Simulation summary

- ordered Si₀.₅Sn₀.₅ [#51], -3.6% biaxial strain in (100), no Poisson relaxation: PBEsol lowest Γ-point phonon frequency excluding acoustic modes (imaginary reported as negative) -44.64 cm^-1
- ordered In₀.₄Ga₀.₄Al₀.₂P [#160]: MACE-MPA-0 (machine-learned potential) bulk modulus B0 76 GPa
- famatinite Ga₀.₇₅Al₀.₂₅As, (100) biaxial strain, ε = +1.5%: rev-vdW-DF2 strain energy per atom 3.107 meV/atom, mean in-plane normal stress in the tension-positive convention 1.478 GPa
- Ti5Nb [Pmm2]: PBEsol cell volume per atom 16.6 Å3/atom
- NaY₃S₃TeSe [#174]: PET-OMAD-S (machine-learned potential) cell volume per atom 37.4 Å3/atom
- Si₄C₃Ge [#186], uniaxial strain ∥ [0001]: -1.5%: PBEsol cell volume per atom 12.4 Å3/atom
- SbGaN2 [P3m1]: PET-OMat-S (machine-learned potential) (remark: without LO-TO splitting) highest optical phonon frequency at Γ 624 cm^-1
- Au₃AgIn [#156], (0001) biaxial strain, ε = +1%: LDA calculated Eg 0.00 eV
- BaSrTi2O6 [P4/mmm]: PBE (remark: doubtful: it includes the strain energy of another functional's geometry) energy relative to the ordered Amm2 structure 6.687 meV/atom
- hcp hafnium, (101̄0) biaxial strain, ε = -1.5%: r2SCAN lowest Γ-point phonon frequency excluding acoustic modes (imaginary reported as negative) 88.39 cm^-1
- PdNiGe [#156]: AM05 DOS near EF (about ±0.2 eV) 0.506 states/eV per atom
- cobalt fluoride [#136]: PBEsol maximum spin magnetic moment on a single atom 2.470 μ_B [lab value: ordered moment = 2.57 μB (for Co, at a low temperature)]
- ordered Sn₁.₅Ge₀.₅SiN₄ [#6], (001) biaxial strain, ε = -2.4%: PBE+D3 me* 0.25 m₀
- LiSbO₂ [#99], uniaxial strain ∥ [110]: -0.8%: HSE06@PBE (remark: doubtful: the step to a band edge, which was taken from another method's bands, may not hold here) calculated Eg 2.03 eV
- 1T-hafnium diselenide [#164]: HSE06 calculated Eg (direct) 2.222 eV [lab value: smallest direct gap = 2.02 eV (1T, reflectivity)]
- Ag₄CuAuIn₂ [#25]: PBE bulk modulus B0 89 GPa
- cubic STO [#221], uniaxial strain ∥ [001]: -1%: PET-OMat-S (machine-learned potential) strain energy per atom 1.067 meV/atom, σ (uniaxial, tension positive) -2.798 GPa
- Ba₂ZrSnO₆ [#123]: PBE me* 0.32 m₀
- silver selenide [#224]: LDA length of lattice vector a 5.519 Å, volumetric mass density 5.822 g/cm³, average distance from each atom to its closest neighbor 2.390 Å, d_min(Ag–first shell) 2.390 Å, maximum distance from Ag to its first-shell neighbors 2.390 Å [lab value: Ag2Se (P212121): density = 8 g/cm³]
- ordered Mg₀.₅Cd₀.₅Ga₂O₄ [#216], (001) biaxial strain, ε = +1%: GFN1-xTB (tight binding) cell volume per atom 11.6 Å3/atom
- Cr₂PBi [#187]: LDA calculated Eg 0.00 eV
- V₁₀Ga₃Sn₃ [#189]: PBE length of lattice vector a 7.596 Å, unit-cell edge length c 5.054 Å
- Pt₂InBi [#31]: PBEsol DOS near EF (about ±0.2 eV) 0.492 states/eV per atom
- Ba₂ZrPbO₆ [#87], (001) biaxial strain, ε = +1.6%: r2SCAN (remark: doubtful) direction-averaged hole mass mh (harmonic mean) 1.469 m₀